At the vdW-DF level, Ag3 La1 O4 (Pm-3n) shows a volume of 15.4 Å³/atom.
According to DFT (PBEsol), Ag2 Co2 Sn3 (Amm2) has a volume of 18.4 Å³/atom.
At the DFT (PBEsol) level, CsCdIrCl6 (P312) shows a volume of 31.1 Å³/atom.
According to GFN1-xTB (tight binding), Pb3 Se4 Zn1 (R-3m) has a volume of 24.9 Å³/atom.
At the r2SCAN meta-GGA level, Cd2 Hg1 Mg3 Te6 (Cm) ([100] axis strained uniaxially by -3%) shows a volume of 34.2 Å³/atom.
At the PET-OMat-S (machine-learned potential) level, Ta2Se3 (P21/m) (-3% biaxial strain in the (001) plane) shows a volume of 19.8 Å³/atom.
According to DFT (PBEsol), In3Al2P5 (R3m) has a volume of 23.3 Å³/atom.
At the PET-OMat-S (machine-learned potential) level, Mg3BN3 (P4/mmm) (+1.5% uniaxial strain along [001]) shows a volume of 11.0 Å³/atom. In experiments on unstrained Mg3BN3 (P63/mmc), the volume is 12.46 Å³/atom (diffraction).
At the PET-OMat-S (machine-learned potential) level, Ag2 Al4 Co1 Ni1 (P4mm) shows a volume of 14.3 Å³/atom.
At the GFN1-xTB (tight binding) level, Al7 As8 In1 (Pmm2) shows a volume of 22.2 Å³/atom.
At the r2SCAN meta-GGA level, Al1 Cu6 Pt1 (P-6m2) shows a volume of 12.4 Å³/atom.
At the DFT (PBEsol) level, MnAuLi (I4mm) shows a volume of 14.9 Å³/atom.
At the r2SCAN meta-GGA level, Ag1 Pt4 Sb3 Sr2 (P-4m2) ([001] axis strained uniaxially by -3%) shows a volume of 22.7 Å³/atom.
At the r2SCAN meta-GGA level, Ag1 Sb1 Se1 (Pnma) ([001] axis strained uniaxially by +0.8%) shows a volume of 29.5 Å³/atom.
At the DFT (PBEsol) level, Au2 In2 Sn3 (I4/mmm) shows a volume of 23.0 Å³/atom.
According to DFT (PBEsol), Ge1 Hg1 Li2 S2 Se2 (Fmm2) (biaxial ε_∥ = +2%, (001) plane) has a volume of 22.7 Å³/atom.
According to r2SCAN meta-GGA, Hf3 In3 V2 (Immm) has a volume of 19.4 Å³/atom.
At the r2SCAN meta-GGA level, Cr7 Mo4 Ta2 V2 W1 (I-42m) shows a volume of 13.8 Å³/atom.
At the r2SCAN meta-GGA level, Ba1 Ca1 Pb1 (Pnma) (1 GPa) shows a volume of 37.6 Å³/atom.
At the DFT (PBEsol) level, dicobalt silicide (Co2Si) (P63/mmc) shows a volume of 10.3 Å³/atom. As measured, Co2Si (Pnma) has a volume of 10.89 Å³/atom (diffraction).
At the r2SCAN+rVV10 level, C4 Ge3 Si1 (P-6m2) ([11-20] axis strained uniaxially by +2%) shows a volume of 15.3 Å³/atom.
At the DFT-LDA level, Br2 Cl2 Rb2 Zn1 (I4/mmm) shows a volume of 27.8 Å³/atom.
According to vdW-DF-cx, GeS (Imma) (at 1.5 GPa) has a volume of 25.4 Å³/atom. Measurements on GeS (Pnma) at ambient pressure find a volume of 20.48 Å³/atom (diffraction).
According to r2SCAN meta-GGA, C4 Si1 Ta2 W1 (P3m1) has a volume of 12.9 Å³/atom.
According to r2SCAN meta-GGA, Cs3KAg2Sb2 (Pm) has a volume of 40.6 Å³/atom.
According to PET-OMAD-S (machine-learned potential), C8 Co1 Ru3 Sc4 (I-42m) (1.5 GPa) has a volume of 11.0 Å³/atom.
According to DFT-LDA, Y2Ni2Zn (Immm) has a volume of 17.1 Å³/atom.
According to DFT (PBEsol), TaRu2 (P6422) (at 2 GPa) has a volume of 14.9 Å³/atom.
According to r2SCAN meta-GGA, Au1 F1 Se1 Sr1 (P4/nmm) has a volume of 20.0 Å³/atom.
According to PET-OMat-S (machine-learned potential), Cd1 Hg1 Te4 Zn2 (Pm) (biaxial ε_∥ = +2.4%, (001) plane) has a volume of 33.9 Å³/atom.
At the DFT-LDA level, TaPd2Ni (I4/mmm) shows a volume of 13.6 Å³/atom.
At the DFT (PBEsol) level, Cr1 Mn1 V6 (Cmmm) (5 GPa) shows a volume of 12.1 Å³/atom.